trigonal ordered Ge$_{0.5625}$Si$_{0.4375}$ [P3m1], +0.5% (10$\bar{1}$0) biaxial strain by Tersoff (force field) -> mean atomic volume 21.6 A^3/atom
rhombohedral LN [R3c], -2% axial strain in the [11$\bar{2}$0] direction by PBEsol -> mean atomic volume 10.4 A^3/atom [experiment: unstrained LiNbO3 (R3c): volume = 10.61 Å³/atom (293 K, diffraction)]